Simulation summary

Q: What does HSE06@PBE give for SnSiO4 [Cmmm] (+5.4% shear strain between [100] and [001])?
A: The theoretical energy band gap is 3.64 eV.

Task: estimate the GGA-PBE result for KTe₂O₆ [Fd3̄m, cubic].
Answer: electronic DOS in a window of about ±0.4 eV centered on the Fermi energy 0.076 states/eV per atom

Q: What does GGA-PBE give for GaScO₃ [R3c, rhombohedral] (-0.8% uniaxial strain along [11-20])?
A: The mean transverse strain ε_trans is 0.278 %.

Q: What does MACE-MPA-0 (machine-learned potential) give for CaPdF6 [R-3] (-2% biaxial strain in the (0001) plane)?
A: The average volume per atom is 15.9 Å^3/atom.
When unstrained CaPdF6 (R-3) is measured, the volume is 14.18 Å³/atom (diffraction).

Task: estimate the DFT-LDA result for ScInGa₂O₆ [R3, rhombohedral].
Answer: E_form -2.55 eV atom⁻¹

Q: What does GGA-PBE give for VO₂(R) (-2.4% biaxial strain in the (001) plane)?
A: The lattice parameter a is 4.476 angstrom, the unit-cell parameter c is 2.891 angstrom, the ρ_calc is 4.756 g/cc, the average nearest-neighbor distance is 1.899 angstrom, the shortest O–X distance (X in the first shell) is 1.899 angstrom and the maximum first-shell bond length around oxygen is 1.922 angstrom.
As measured, unstrained VO2 (rutile, P42/mnm) has a = 4.555, c = 2.851 Å. As measured, unstrained VO2 (tetragonal, P42/mnm) has a density of 4.65 g/cm³ (theoretical density).

Q: What does DFT-LDA give for Cu₂In₂SSe₃ [C2, monoclinic] (remark: doubtful: the gap is so narrow that the bands may be crossed or inverted)?
A: The theoretical energy band gap is 0.02 eV.
As measured, CuInSe1.5S0.5 (alloy, I-42d) has a band gap of 1.1 eV (film, 295 K, optical transmission).

Q: What does DFT-LDA give for AlInSb2 [P-4m2]?
A: The average volume per atom is 31.1 Å^3/atom.

Q: What does GGA-PBEsol give for L12 Ag3Au [Pm-3m] (on the lattice of Ag3In)?
A: The electronic DOS in a window of about ±0.2 eV centered on the Fermi energy is 0.275 states/eV per atom, the Hill shear modulus is 25.99 GPa, the modulus of elasticity (Hill average) is 71.18 GPa, the single-crystal elastic constant C11 is 111.2 GPa, the single-crystal elastic constant C12 is 80.57 GPa and the single-crystal elastic constant C44 is 37.00 GPa.

Task: estimate the GGA-PBE result for HfNb3O8 [Immm] (-2% biaxial strain in the (001) plane).
Answer: lattice parameter a 5.999 angstrom, lattice parameter b 6.727 angstrom, unit-cell parameter c 7.035 angstrom, ρ_calc 6.846 g/cc, average nearest-neighbor distance 2.019 angstrom and shortest O–X distance (X in the first shell) 1.988 angstrom

Task: estimate the GGA-PBEsol result for Ce [Fm3̄m, cubic] (started as C2/m).
Answer: E − E_fcc 3.50 meV/atom

Q: What does DFT-LDA give for Mn₂Pd₃Ni₃ [P4̄m2, tetragonal]?
A: The theoretical energy band gap is 0.00 eV.

Task: estimate the r2SCAN+D3(BJ)-ATM result for InGa3Sb3As [Amm2].
Answer: E_form -0.20 eV atom⁻¹

Task: estimate the non-SCC DFTB (tight binding) result for SiO2 [Fd-3m] (at 4.5 GPa).
Answer: average volume per atom 15.8 Å^3/atom
In experiments on SiO2 (Fd-3m) at ambient pressure, the volume is 15.04 Å³/atom (diffraction).

Q: What does DFT-LDA give for PbFe₂O₄ [Cc, monoclinic] (+2.25% shear strain between [010] and [001])?
A: The net spin moment is 0.00 μ_B/atom.

Q: What does HSE06@PBE give for LiBi₂NbO₆ [Pm, monoclinic] (+3% biaxial strain in the (010) plane)?
A: The theoretical energy band gap is 3.56 eV.

Task: estimate the optB88-vdW result for ordered Hf₀.₅Ti₀.₅Ge [Pmma, orthorhombic].
Answer: average volume per atom 17.5 Å^3/atom

Q: What does r²SCAN give for C15 YAl₂?
A: The ρ_calc is 3.917 g/cc, the average nearest-neighbor distance is 2.937 angstrom, the lattice parameter a is 7.854 angstrom and the ⟨dNN⟩ (Y site, 16-fold coordination) is 3.292 angstrom.
Experiment gives it a density of 3.933 g/cm³ (X-ray density) and a = 7.843 Å (Cu2Mg type).

Q: What does DFT-LDA give for YScB₂N₄ [P4/mmm, tetragonal] (remark: doubtful: it includes the strain energy of another functional's geometry)?
A: The E_form is -0.18 eV atom⁻¹.

Task: estimate the SCAN result for AgAl [P6̄m2, hexagonal] (+1.6% biaxial strain in the (0001) plane).
Answer: electronic DOS in a window of about ±0.2 eV centered on the Fermi energy 0.254 states/eV per atom, average vF 9.676 10⁵ m/s, strain energy 4.123 meV/atom and direction-averaged in-plane stress σip (positive for tension) 2.743 GPa

Task: estimate the GGA-PBEsol result for In₂AlP₂As [Imm2, orthorhombic].
Answer: E_form -0.30 eV atom⁻¹

Q: What does SevenNet-0 (machine-learned potential) give for Cs₂FCl [R3̄m, rhombohedral] (+1.2% biaxial strain in the (0001) plane)?
A: The average volume per atom is 36.0 Å^3/atom.

Task: estimate the PET-MAD-S 1.6 (machine-learned potential) result for Ge₅Si₉ [R3m, rhombohedral].
Answer: average volume per atom 21.0 Å^3/atom

Q: What does MACE-MPA-0 (machine-learned potential) give for TiPd₆Ge₃Si₃ [P3m1, trigonal] (remark: not the ground state)?
A: The E_form is -0.32 eV atom⁻¹.

Q: What does r²SCAN give for a two-dimensional structure of PbSb₂Te₄?
A: The ionization potential (IP) is 5.17 eV.

Task: estimate the rSCAN result for TaMoSe4 [P2/m] (remark: doubtful: it includes the strain energy of another functional's geometry).
Answer: E_form -0.70 eV atom⁻¹

Task: estimate the PBEsol+U result for ZrGeO4 [I-4m2].
Answer: average volume per atom 12.7 Å^3/atom
Experiment gives ZrGeO4 (I41/a) a volume of 10.41 Å³/atom (diffraction).

Q: What does r²SCAN give for MnNiSe2 [R-3m]?
A: The net spin moment is 1.39 μ_B/atom.

Task: estimate the DFT-LDA result for MnPdNi₆ [P4/mmm, tetragonal].
Answer: net spin moment 0.63 μ_B/atom

Task: estimate the GGA-PBEsol result for tetragonal HfO₂ (-1% biaxial strain in the (001) plane).
Answer: low-frequency dielectric constant 45.1
Experiment gives unstrained HfO2 (phase not stated) a static permittivity of 25 (298 K).

Q: What does HSE give for a two-dimensional structure of PtSn₂S₆?
A: The theoretical energy band gap is 2.42 eV.

Task: estimate the GGA-PBEsol result for NaCl-type ScSe.
Answer: average volume per atom 19.6 Å^3/atom
Measurements on it find a volume of 20.09 Å³/atom (diffraction).